Task: estimate the DFT-PBEsol result for MgZn2O3 (Cm).
Answer: calculated largest energy gap near the Fermi level 1.378 eV and calculated HOMO-LUMO energy gap ΔEHL 1.378 eV
In experiments on MgZn2O3 (alloy, P63mc), the band gap is 3.99 eV (film, optical transmission).

Task: estimate the DFT-PBE result for substitutional Ag on the Cd site in zinc-blende CdSe (1 in 16).
Answer: calculated largest energy gap near the Fermi level 0.398 eV and calculated HOMO-LUMO energy gap ΔEHL 0.000 eV
In the lab, undoped CdSe (sphalerite, F-43m) shows a band gap of 1.7 eV (300 K, direct).

Q: What does HSE06@PBE give for substitutional Rb on the K site (site 4 of 4) in K6Cl5Br (P2/m) (1 in 12)?
A: The calculated largest energy gap near the Fermi level is 5.803 eV and the calculated HOMO-LUMO energy gap ΔEHL is 5.803 eV.

Task: estimate the DFT (LDA) result for MgZnO2 (Cm).
Answer: calculated largest energy gap near the Fermi level 1.860 eV and calculated HOMO-LUMO energy gap ΔEHL 1.860 eV
Experiment gives Mg0.5Zn0.5O (alloy) a band gap of 4.5 eV (film).

Q: What does DFT-PBEsol give for substitutional Ba on the Cs site (15-fold site) in Cs4PdPtC4 (P-3m1) (8.33% Ba)?
A: The calculated largest energy gap near the Fermi level is 1.384 eV and the calculated HOMO-LUMO energy gap ΔEHL is 0.000 eV.

Task: estimate the hybrid DFT (HSE06) result for a neutral S vacancy (4-fold site) in a sheet of TiS3 (32-atom cell).
Answer: calculated largest energy gap near the Fermi level 0.862 eV, calculated HOMO-LUMO energy gap ΔEHL 0.452 eV, total spin moment per cell 2 μB and largest on-site spin moment 0.393 μB

Q: What does DFT (r2SCAN) give for a neutral interstitial F atom in Ca2Ti2MnO8 (C2/m) (26-atom cell)?
A: The calculated largest energy gap near the Fermi level is 2.204 eV and the calculated HOMO-LUMO energy gap ΔEHL is 0.000 eV.

Q: What does HSE06@PBE give for a neutral Ga-on-Al antisite defect in Ga3AlO6 (R3) (40-atom cell)?
A: The calculated largest energy gap near the Fermi level is 4.586 eV and the calculated HOMO-LUMO energy gap ΔEHL is 4.586 eV.
Measurements on Al0.5Ga1.5O3 (alloy, monoclinic beta, C2/m) find a band gap of 5.15 eV (film, XPS energy loss onset).

Q: What does hybrid DFT (HSE06) give for a neutral Hf vacancy in HfZrO4 (Pc) (24-atom cell) (remark: doubtful)?
A: The calculated largest energy gap near the Fermi level is 2.834 eV, the calculated HOMO-LUMO energy gap ΔEHL is 1.422 eV, the total spin moment per cell is 2 μB and the largest on-site spin moment is 0.744 μB.

Task: estimate the HSE06@PBE result for Na2Zn2O3 (P21/c).
Answer: calculated largest energy gap near the Fermi level 2.807 eV and calculated HOMO-LUMO energy gap ΔEHL 2.807 eV

Task: estimate the DFT-PBE result for HfTiO4 (Cm).
Answer: calculated largest energy gap near the Fermi level 3.054 eV and calculated HOMO-LUMO energy gap ΔEHL 3.054 eV
In experiments on HfTiO4 (orthorhombic, Pbcn), the optical gap is 3.42 eV (film, annealed, indirect allowed transition, XPS Hf:Ti 0.38:0.62, optical absorption).

Q: What does rVV10 give for molybdenite (MoS2) (P63/mmc)?
A: The calculated largest energy gap near the Fermi level is 0.827 eV and the calculated HOMO-LUMO energy gap ΔEHL is 0.827 eV.